DFT results

| Crystal | Space group | Case | Method | Remark | Largest atomic spin magnetic moment [Bohr magnetons] | measured |
|---|---|---|---|---|---|---|
| CdMnBr₄ | - | two-dimensional crystal | WC | - | 4.354 | - |
| MnBiSe₂I | C2/m | - | DFT (PBEsol) | - | 4.257 | - |
| BaFe₂PbO₆ | P4/mmm | - | hybrid DFT (HSE06) | - | 3.687 | - |
| K₈Ta₄Sb₄O₂₃N | P4mm | - | DFT (PBEsol) | - | 0.492 | - |
| CdCl2-type CoCl2 | R-3m | sheet, 3 layers | WC | - | 2.445 | - |
| WTiO₄ (100) | Imm2 | 8.0 Å film | DFT (PBE) | - | 0.762 | - |
| rock-salt europium monoxide | - | - | hybrid DFT (HSE06) | - | 6.752 | ordered moment = 6.9 μB (rock salt, for Eu) |
| Ca₂Mn₃O₈ | C2/m | - | AM05 | - | 2.745 | ordered moment = 2.5 μB (for Mn, give or take 0.2, the larger of two Mn sites' moments, at 4 K, by neutron diffraction, on a powder) |
| calcite CaCO3 | R-3c | N substituting for O, 1 in 24 | DFT (r2SCAN) | doubtful | 0.372 | - |
| lanthanum ferrite | Pm3̄m | - | HSEsol | - | 3.927 | LaFeO3 (Pnma): ordered moment = 4.65 μB (for Fe, 43 K, neutron powder diffraction) |
| VCl3 | R-3 | sheet, 1 layer | r²SCAN+rVV10 | - | 1.863 | - |
| LaNdH6 | R-3m | - | DFT (PBE) | - | 2.934 | - |